When Sc3InN4 [I4/mmm] (-1% uniaxial strain along [001]) is calculated with r²SCAN, the lattice parameter a is 4.559 Å, the c is 9.032 Å, the ρ_calc is 5.408 g/cm³, the average nearest-neighbour interatomic distance is 2.234 Å, the shortest Sc–X distance (X in the first shell) is 2.186 Å and the longest Sc bond length in the first coordination shell is 2.281 Å.

When barium hexafluoroiridate(IV) [R3̄m, rhombohedral] is calculated with r²SCAN, the lattice parameter a is 7.494 Å, the c is 7.251 Å, the ρ_calc is 6.265 g/cm³, the average nearest-neighbour interatomic distance is 2.049 Å, the shortest Ba–X distance (X in the first shell) is 2.793 Å and the longest Ba bond length in the first coordination shell is 2.876 Å.

We ran r²SCAN on strontium hexafluorogermanate [Fm3̄m, cubic] and found that its lattice parameter a is 8.411 Å, its ρ_calc is 3.062 g/cm³, its average nearest-neighbour interatomic distance is 1.875 Å, its shortest F–X distance (X in the first shell) is 1.799 Å and its longest F bond length in the first coordination shell is 1.799 Å.

We ran r²SCAN on FeCo2In4 [I4/mmm] (remark: doubtful: the run may have ended in a false, metastable or unconverged electronic or spin state) and found that its lattice parameter a is 6.193 Å, its c is 6.423 Å, its ρ_calc is 8.534 g/cm³, its average nearest-neighbour interatomic distance is 2.715 Å and its average distance between In and its 6 nearest neighbours is 2.715 Å.

When Zr₃Sc₃Ru₂Pd₄ [I4/mmm, tetragonal] (+1.6% biaxial strain parallel to (110)) is calculated with r²SCAN, the lattice parameter a is 4.611 Å, the c is 20.42 Å, the ρ_calc is 7.930 g/cm³, the average nearest-neighbour interatomic distance is 2.845 Å, the shortest Sc–X distance (X in the first shell) is 2.829 Å and the longest Sc bond length in the first coordination shell is 3.465 Å.

When ScGaN₂ [P3m1, trigonal] (ε_[11̄00] = -3%, uniaxial) is calculated with r²SCAN, the lattice parameter a is 3.306 Å, the c is 5.322 Å, the ρ_calc is 4.614 g/cm³, the average nearest-neighbour interatomic distance is 1.979 Å, the shortest Ga–X distance (X in the first shell) is 1.946 Å and the longest Ga bond length in the first coordination shell is 2.019 Å.

When Hf2PdAu3 [P4mm] is calculated with r²SCAN, the lattice parameter a is 3.521 Å, the c is 8.671 Å, the ρ_calc is 16.28 g/cm³, the average nearest-neighbour interatomic distance is 2.848 Å and the average distance between Hf and its 10 nearest neighbours is 2.879 Å.

We ran r²SCAN on Ba₂CuO₃ [Immm, orthorhombic] (-1.5% biaxial strain parallel to (001)) and found that its lattice parameter a is 3.744 Å, its lattice constant b is 4.055 Å, its c is 13.21 Å, its ρ_calc is 6.397 g/cm³, its average nearest-neighbour interatomic distance is 2.195 Å and its shortest O–X distance (X in the first shell) is 1.927 Å.

When LT-zirconium(IV) molybdate (ε_[010] = +2%, uniaxial) is calculated with r²SCAN, the lattice parameter a is 5.873 Å, the lattice constant b is 7.487 Å, the c is 9.159 Å, the ρ_calc is 3.390 g/cm³, the average nearest-neighbour interatomic distance is 1.782 Å and the shortest Zr–X distance (X in the first shell) is 2.050 Å. Experimentally, ZrMo2O8 (Pmn21) has a = 5.88, b = 7.316, c = 9.139 Å (295 K, time-of-flight neutron powder diffraction, on the paper's own axes). Experimentally, unstrained ZrMo2O8 (monoclinic, C2/c) has a density of 4.771 g/cm³ (powder, X-ray density, X-ray diffraction).

When In4AlP5 [I-4m2] is calculated with HSE06, the lattice parameter a is 4.110 Å, the c is 29.07 Å, the ρ_calc is 4.337 g/cm³ and the average nearest-neighbour interatomic distance is 2.503 Å.

We ran r²SCAN on Na2TlPSe4 [I-42m] (at 6 GPa) and found that its lattice parameter a is 7.132 Å, its c is 7.431 Å, its ρ_calc is 5.248 g/cm³, its average nearest-neighbour interatomic distance is 2.446 Å, its shortest Tl–X distance (X in the first shell) is 3.202 Å and its longest Tl bond length in the first coordination shell is 4.021 Å.

When In₂Sc₃N₅ [C2/m, monoclinic] is calculated with r²SCAN, the lattice parameter a is 10.70 Å, the lattice constant b is 3.232 Å, the c is 7.868 Å, the ρ_calc is 6.070 g/cm³, the average nearest-neighbour interatomic distance is 2.246 Å and the lattice angle β of the conventional cell is 119.1 degrees.

When KNaCdTe2 [I-4m2] is calculated with r²SCAN, the lattice parameter a is 4.708 Å, the c is 15.36 Å, the ρ_calc is 4.190 g/cm³ and the average nearest-neighbour interatomic distance is 3.146 Å.

When Ti₂ZrS₃Se₃ [P3m1, trigonal] (under 2 GPa) is calculated with r2SCAN+D3(BJ), the lattice parameter a is 3.530 Å, the c is 17.17 Å, the ρ_calc is 4.659 g/cm³, the average nearest-neighbour interatomic distance is 2.513 Å and the avg. NN distance at the Ti site (6 neighbors) is 2.490 Å.

We ran r²SCAN on GaAl₂As₃ [Imm2, orthorhombic] and found that its lattice parameter a is 4.014 Å, its lattice constant b is 12.04 Å, its c is 5.671 Å, its ρ_calc is 4.223 g/cm³, its average nearest-neighbour interatomic distance is 2.456 Å and its shortest Al–X distance (X in the first shell) is 2.455 Å.

We ran r²SCAN on InGaTe₂ [P4/mmm, tetragonal] and found that its lattice parameter a is 4.268 Å, its c is 6.141 Å, its ρ_calc is 6.529 g/cm³, its average nearest-neighbour interatomic distance is 3.018 Å, its shortest Ga–X distance (X in the first shell) is 3.018 Å and its longest Ga bond length in the first coordination shell is 3.071 Å.

We ran r²SCAN on molybdenum diarsenide [C2/m, monoclinic] (-1.6% biaxial strain parallel to (001)) and found that its lattice parameter a is 8.925 Å, its lattice constant b is 3.273 Å, its c is 7.778 Å, its ρ_calc is 8.204 g/cm³, its average nearest-neighbour interatomic distance is 2.517 Å and its shortest As–X distance (X in the first shell) is 2.403 Å. Measurements on MoAs2 (C2/m) find a = 9.064, b = 3.295, c = 7.715 Å (on the paper's own axes).

When Sc2GeSb2Te7 [P-3m1] (+2% biaxial strain in the (0001) plane) is calculated with r2SCAN+rVV10, the lattice parameter a is 4.284 Å, the c is 23.80 Å, the ρ_calc is 5.702 g/cm³, the average nearest-neighbour interatomic distance is 2.967 Å, the shortest Te–X distance (X in the first shell) is 2.860 Å and the longest Te bond length in the first coordination shell is 3.167 Å.

We ran r²SCAN on La₃AgAl₃Ge₂ [P6̄2m, hexagonal] and found that its lattice parameter a is 7.366 Å, its c is 4.478 Å, its ρ_calc is 5.925 g/cm³ and its average nearest-neighbour interatomic distance is 2.910 Å.

We ran r²SCAN on ScCo₄Zn [F4̄3m, cubic] (ε_[111] = +3%, uniaxial) and found that its lattice parameter a is 6.787 Å, its ρ_calc is 7.359 g/cm³, its average nearest-neighbour interatomic distance is 2.514 Å, its shortest Zn–X distance (X in the first shell) is 2.783 Å, its longest Zn bond length in the first coordination shell is 2.980 Å and its average transverse strain is -0.946 %.

We ran r²SCAN on CdMgSTe [Pmm2] (-2.25% biaxial strain in the (100) plane) (remark: doubtful: a label or description may not fit the structure that was computed) and found that its lattice parameter a is 4.253 Å, its lattice constant b is 4.472 Å and its strain perpendicular to the (100) plane is 2.248 %.

When SnGeBi₂Te₅ [R3m, rhombohedral] (ε_[11̄00] = +2.4%, uniaxial) is calculated with r2SCAN+rVV10, the lattice parameter a is 4.396 Å, the c is 54.48 Å, the ρ_calc is 6.921 g/cm³, the average nearest-neighbour interatomic distance is 3.004 Å, the shortest Sn–X distance (X in the first shell) is 2.964 Å and the longest Sn bond length in the first coordination shell is 2.992 Å.

We ran PBEsol on CsErS2 [R-3m] and found that its lattice parameter a is 4.039 Å, its c is 23.54 Å, its ρ_calc is 5.457 g/cm³ and its average nearest-neighbour interatomic distance is 2.901 Å. In experiments on it, a = 4.039, c = 24.017 Å.

When KZn₂BO₃Cl₂ [R32, rhombohedral] is calculated with HSE06, the lattice parameter a is 4.957 Å, the c is 26.85 Å, the ρ_calc is 2.612 g/cm³, the average nearest-neighbour interatomic distance is 1.905 Å and the average distance between Zn and its 3 nearest neighbours is 1.955 Å. In experiments on it, a = 4.962, c = 26.386 Å (293 K, X-ray diffraction).